First-principles data

LAK gives AgC₂N₃ in Cmcm (+2% uniaxial strain along [001], other dimensions held) an electron effective mass m* of 0.44 m_e.
GGA-PBEsol predicts that ordered CdS₀.₂₅Te₀.₇₅ in P4̄3m (on the lattice of Hg4STe3) has an electron effective mass m* of 0.05 m_e.
r²SCAN predicts that Cs₂NiTeO₆ in P3̄m1 (remark: doubtful) has an electron effective mass m* of 5.04 m_e.
SG4 gives Xe in P63/mmc (at 6 GPa) (remark: doubtful) an electron effective mass m* of 0.47 m_e.
r²SCAN predicts that C₁₅H₁₀O₂ in P1̄ (remark: doubtful) has an electron effective mass m* of 3.43 m_e.
HSE predicts that Hg₂Zn₅O₇ in I4̄m2 has an electron effective mass m* of 0.17 m_e.
DFT-LDA predicts that C₂₆H₈Br₂F₁₄N₂O₄ in P1̄ (at 0.5 GPa) has an electron effective mass m* of 2.29 m_e.
MS1 predicts that Al₂GeSe in I4̄2d (-1.6% biaxial strain in the (001) plane) has an electron effective mass m* of 0.34 m_e.
r²SCAN gives Sn2HgC3N6 in C2/m an electron effective mass m* of 0.53 m_e.
DFT-LDA gives Y₂SeO₆ in I4̄2m (-3% biaxial strain in the (110) plane, other dimensions held) an electron effective mass m* of 0.70 m_e.
GGA-PBEsol gives ordered Rb₀.₅K₀.₅BaSb in P6̄m2 (remark: doubtful: the gap is so narrow that the bands may be inverted) an electron effective mass m* of 0.26 m_e.
HSE predicts that Bi₂S₃ in P31c (+1.6% biaxial strain in the (0001) plane, other dimensions held) has an electron effective mass m* of 0.27 m_e. In experiments on Bi2S3 (Pnma), the electron mass is 0.76 m_e (polycrystal, 3.4e+19 carriers per cm³, 295 K).
GGA-PBEsol gives K₂NaLaF₆ in I4/m an electron effective mass m* of 0.56 m_e.
r²SCAN predicts that AlBN₂ in R3m has an electron effective mass m* of 0.42 m_e.
HISS predicts that CuV₂O₆ in P1̄ (+1% uniaxial strain along [001]) has an electron effective mass m* of 2.35 m_e.
rVV10 predicts that C₁₃H₁₆Ru in P2₁2₁2₁ has an electron effective mass m* of 3.38 m_e.
rVV10 gives C₁₂H₁₀Cl₂HgN₂O₄ in P1̄ (at 0.5 GPa) an electron effective mass m* of 4.15 m_e.
r²SCAN gives Y₂PdZnO₆ in R3̄ an electron effective mass m* of 2.22 m_e.
GGA-PBEsol gives Sr₂IrO₄ in P4/mmm (remark: doubtful: the gap is so narrow that the bands may be inverted) an electron effective mass m* of 7.96 m_e.
r²SCAN predicts that Li₃PSe₄ in Pmn2₁ (-0.8% biaxial strain in the (010) plane) (remark: doubtful) has an electron effective mass m* of 0.69 m_e.
r²SCAN gives CsGeO6Cl in P312 (+0.8% uniaxial strain along [11-20]) an electron effective mass m* of 0.75 m_e.
TASK predicts that CaTiO₃ in P4/mbm has an electron effective mass m* of 0.66 m_e.
GGA-PBEsol predicts that ThSnS₃ in P2₁/m has an electron effective mass m* of 1.19 m_e.
GGA-PBEsol gives Na₃AlF₆ in I4/mmm (at 15 GPa) an electron effective mass m* of 0.59 m_e.